Simulation summary

## Cd7ZnS8 (P3m1), +1.6% biaxial strain in the (11-20) plane
PET-OMat-S (machine-learned potential) results
strain energy E$_s$: 3.269 meV/atom
mean biaxial stress (tension positive): 1.305 GPa

## AgSbBr$_4$, nanosheet
LDA results
CBM depth below vacuum: 4.84 eV

## tetragonal Sr$_2$TiNbO$_6$ (strontium titanium niobium oxide) (P4/mmm, #123), biaxial ε$_∥$ = +1.2%, (110) plane
WC results
average DOS within approximately ±0.2 eV of the Fermi level: 0.213 states/eV per atom
strain energy E$_s$: 4.389 meV/atom
mean biaxial stress (tension positive): 4.513 GPa

## monoclinic PtNi$_3$Ge$_2$Si$_2$ (Pm, #6), under uniaxial strain of +3% in the [001] direction, other dimensions fixed
PBEsol results
nearest-neighbor distance averaged over all atoms: 2.342 Å
minimum distance from Ni to its nearest neighbors: 2.303 Å
maximum first-shell bond length around nickel: 2.880 Å

## rhombohedral Pb$_2$SnTiO$_6$ (lead tin titanium oxide) (R3m, #160), +1.6% axial strain in the [0001] direction
LDA results
m$_e$*: 1.01 m₀

## LuVB4 (Pbam)
PBE results
maximum local spin moment: 0.000 μB

## CoNiCu (Imm2)
EAM (force field) results
compression modulus: 162 GPa

## cubic WCl$_6$ (tungsten chloride) (Im$\bar{3}$m, #229), biaxial ε$_∥$ = +0.5%, (001) plane
rev-vdW-DF2 results
calculated minimum direct band gap: 1.964 eV

## low-cristobalite GaPO$_4$, +1.6% axial strain in the [010] direction
SevenNet-0 (machine-learned potential) results
volume per atom: 15.2 A^3/atom
observed: unstrained GaPO4 (C2221): volume 13.89 Å³/atom (diffraction)

## triclinic SnSiGe$_2$O$_8$ (P$\bar{1}$, #2)
r²SCAN results
directional harmonic mean hole mass ⟨1/m$_h$*⟩⁻¹: 1.353 m₀

## hexagonal MnTiN$_2$ (manganese titanium nitride) (P6$_3$/mmc, #194)
PBEsol results
remark: not the ground state
total magnetic moment per atom: 0.56 Bohr magnetons per atom

## rhombohedral CuNbO$_3$ (copper niobium oxide) (R$\bar{3}$c, #167)
PBEsol results
heat of formation: -1.99 eV/atom

## monoclinic Co$_3$Ni$_2$Si$_{10}$ (cobalt nickel silicide) (C2/m, #12), +1% axial strain in the [001] direction
PBEsol results
volume per atom: 12.7 A^3/atom

## B20 MnSi (P2$_1$3, #198), -2.25% (001) biaxial strain, out-of-plane dimension fixed
PBEsol results
total magnetic moment per atom: 0.40 Bohr magnetons per atom
observed: unstrained MnSi (B20, P213): saturation moment per atom 0.2 μB (spontaneous moment per Mn; helimagnetic in zero field)

## BaCeO3 (Pm-3m)
r²SCAN results
volume per atom: 17.5 A^3/atom
observed: BaCeO3 (Pnma): volume 17.01 Å³/atom (diffraction)

## In4Al4P4Sb3As (R3m), -1% biaxial strain in the (0001) plane
PBE results
remark: without LO-TO splitting
highest optical phonon frequency at Γ: 408 cm-1